{"formula": "trigonal Cu2In2Sb", "sg": "No. 164", "xc": "DFT (LDA)", "calculated band gap [eV]": 0.00}
{"formula": "rhombohedral Sb2ScAlO6", "sg": "No. 160", "xc": "SCAN0", "calculated band gap [eV]": 5.36}
{"formula": "monoclinic BiSb3Te6", "sg": "No. 8", "xc": "HSE06+D3(BJ)", "calculated band gap [eV]": 0.68, "experiment": "BiSb3Te6 (alloy, R-3m): band gap 0.17 eV (FTIR absorption edge)"}
{"formula": "trigonal SrBeSbH", "sg": "No. 156", "xc": "LAK", "calculated band gap [eV]": 1.78}
{"formula": "Mg2CdHgTe4", "sg": "I-4", "xc": "HISS+SOC", "calculated band gap [eV]": 2.02}
{"formula": "hexagonal Sc3CoAl3Ge2", "sg": "No. 189", "case": "biaxial ε∥ = +0.5%, (10-10) plane", "xc": "DFT-HSE06", "calculated band gap [eV]": 0.00}
{"formula": "Al3Ga2Sb2As3", "sg": "Cm", "case": "-1% biaxial strain in the (001) plane", "xc": "DFT-HSE06", "calculated band gap [eV]": 1.54}
{"formula": "hexagonal NaBaAs", "sg": "No. 187", "xc": "DFT (LDA)", "calculated band gap [eV]": 0.00}
{"formula": "rhombohedral ordered BeS0.2Se0.8", "sg": "No. 160", "xc": "r2SCAN-L", "calculated band gap [eV]": 2.96}
{"formula": "orthorhombic ordered SnSe0.5Te0.5", "sg": "No. 25", "case": "using the Pb2SeTe cell parameters", "xc": "SCAN", "calculated band gap [eV]": 0.00}
{"formula": "B2 RuAl", "sg": "Pm-3m", "case": "+0.75% biaxial strain in the (110) plane", "xc": "DFT-PBEsol", "calculated band gap [eV]": 0.00, "experiment": "unstrained RuAl (Pm-3m): band gap 0 eV (metallic, no gap)"}
{"formula": "AuBO2", "sg": "C2/c", "xc": "r2SCAN+D3(BJ)", "calculated band gap [eV]": 1.86}
{"formula": "orthorhombic Zr3Ir2NiZnAl2", "sg": "No. 38", "xc": "DFT-HSE06", "calculated band gap [eV]": 0.00}
{"formula": "TiSn2Se6", "sg": "C2/m", "case": "on the lattice of ZrSn2Se6", "xc": "DFT-HSE06", "remark": "doubtful", "calculated band gap [eV]": 0.50}
{"formula": "monoclinic HfSn2Se5Te", "sg": "No. 8", "xc": "DFT-HSE06", "calculated band gap [eV]": 0.00}
{"formula": "TaIrGa5", "sg": "P4/mmm", "xc": "BEEF-vdW", "calculated band gap [eV]": 0.00}